DFT results

Formula & Space group & Case & Functional & Result & observed \\
\hline
ScMgNO & P4/mmm & uniaxially strained by -1.2% along [001] & DFT-r2SCAN & lattice constant a 3.124 Å; lattice constant c 4.318 Å; density 3.911 g/cm³; mean distance to the nearest neighbour 2.159 Å; shortest distance from O to its first shell of neighbours 2.159 Å; longest distance from O to its first shell of neighbours 2.209 Å & - \\
Au$_{4}$SnSiBi$_{4}$ & Pm & biaxial ε$_{∥}$ = +0.75%, (001) plane & DFT-r2SCAN & calculated band gap 0.0 eV & - \\
intermetallic Cu$_{3}$Ag & I4/mmm & - & DFT-PBEsol & lowest optical phonon at the zone centre (negative if imaginary) 126.9 cm⁻¹; resistivity from phonons at 300 K (in the basal plane) 2.133 μΩ cm; resistivity from phonons at 300 K (along c) 1.979 μΩ cm; electron-phonon coupling constant λ 0.139; electrons' mean free path at 300 K 36.44 nm & - \\
hcp iridium & - & - & DFT-HSE06 & volume 14 Å³/atom & Ir (Fm-3m): volume = 14.15 Å³/atom (diffraction) \\
Mn2FeSn & F-43m & - & HSE03 & volume 17 Å³/atom & - \\
indium gallium aluminum arsenide In$_{3}$Ga$_{3}$AlAs$_{7}$ & R3m & - & DFT-PBEsol & formation energy -0.3 eV/atom & - \\
Ga$_{4}$BP$_{5}$ & I-4m2 & - & GFN1-xTB (tight binding) & volume 20 Å³/atom & - \\
intermetallic CuGaSn & P4/nmm & - & PET-MAD-S 1.6 (machine-learned potential) & bulk modulus 73 GPa & - \\